First-principles data

| crystal | space group | system | functional | theoretical band gap Eg [eV] | experimental value |
|---|---|---|---|---|---|
| LiMn3Pt4Sn4 | P-43m | - | DFT-LDA | 0.00 | - |
| Au4Cu2Zn3 | C2/m | (010) surface plane, t_film = 7.6 Å | HISS | 0.00 | - |
| Ca2PtO4 | Pbam | - | r2SCAN meta-GGA | 1.41 | - |
| PdAuSnSb | P3m1 | (11-20) surface, 8.4 Å film | r2SCAN meta-GGA | 0.00 | - |
| CoPdNi2 | R3m | (11-20) surface plane, t_film = 5.1 Å | HSE06 hybrid DFT | 0.00 | - |
| NiWP2 | P63/mmc | (10-10) surface plane, t_film = 11.5 Å | HSE06 hybrid DFT | 0.00 | - |
| FeCo4Ni | P3m1 | - | HSE12 | 0.00 | - |
| Co2Ni3Al2 | C2/m | (100) surface plane, t_film = 7.5 Å | HISS | 0.00 | - |
| BiIn3Te6 | P21/m | nanosheet, 1 monolayer | r2SCAN meta-GGA | 0.34 | - |
| InGa2BAs4 | R3m | (11-20) surface plane, t_film = 3.9 Å | r2SCAN+D3(BJ) | 1.88 | - |
| SrLa2Sn2 | P4/mbm | (100) surface plane, t_film = 9.0 Å | SG4 | 0.00 | - |
| Rh4CuAl5 | P4/mmm | - | HISS | 0.00 | - |
| rock-salt YSe | Fm-3m | (001) surface, 11.4 Å film | DFT-LDA | 0.00 | bulk YSe (Fm-3m): band gap 0 eV (a metal, no gap) |
| Na2CrO4 | I-42m | (100) surface plane, t_film = 8.3 Å | HSE06 hybrid DFT | 4.27 | - |
| TaWS3Se | Cm | - | HSE06+D3(BJ) | 0.00 | - |
| TlHfS2F | P21/m | - | HSE06 hybrid DFT | 2.22 | - |
| ZnInSiN3 | Cc | - | DD-r2SCANH | 3.22 | - |
| RhCo2Ni | P4mm | (110) surface, 7.2 Å film | HSE06 hybrid DFT | 0.00 | - |
| CoBr2 | P-3m1 | sheet, 2 layers | HSE06 hybrid DFT | 3.46 | CoBr2 (P-3m1): band gap 3.0 eV (film, 1 layer, scanning tunnelling spectroscopy) |
| Ta4FeRh | P4/mcc | (101) surface plane, t_film = 7.8 Å | HSE06 hybrid DFT | 0.00 | - |
| Hf4CuGa | P4/mcc | (101) surface plane, t_film = 8.1 Å | optB88-vdW | 0.00 | - |
| YAuSi | Cmc21 | - | r2SCAN+SOC | 0.00 | - |
| Pb2SnS3 | Pmmn | (010) surface plane, t_film = 12.4 Å | DFT (PBEsol) | 0.64 | - |
| LiTiPtAl | P4/nmm | - | HSE06 hybrid DFT | 0.00 | - |
| SrSc2O4 | Cmcm | - | HSE06 hybrid DFT | 4.44 | - |
| Pd5Cu2Sb | I4/mmm | (100) surface plane, t_film = 8.1 Å | HSE06 hybrid DFT | 0.00 | - |
| MgCe2Cu2 | P4/mbm | (100) surface plane, t_film = 3.9 Å | HSE06 hybrid DFT | 0.00 | - |
| Mo2CoNi2Si4 | P-3m1 | (10-10) surface plane, t_film = 13.0 Å | HSE06 hybrid DFT | 0.00 | - |
| Mo3N2 | R-3c | (10-11) surface plane, t_film = 6.2 Å | r2SCAN+SOC | 0.00 | - |
| Y4N2S2Se | C2/m | (010) surface plane, t_film = 5.7 Å | HISS | 2.08 | - |
| high-temperature BaGeO3 | - | (100) surface plane, t_film = 6.8 Å | r2SCAN meta-GGA | 4.23 | - |
| Cd2ZnS2Te | P3m1 | (11-20) surface plane, t_film = 8.3 Å | r2SCAN meta-GGA | 1.75 | - |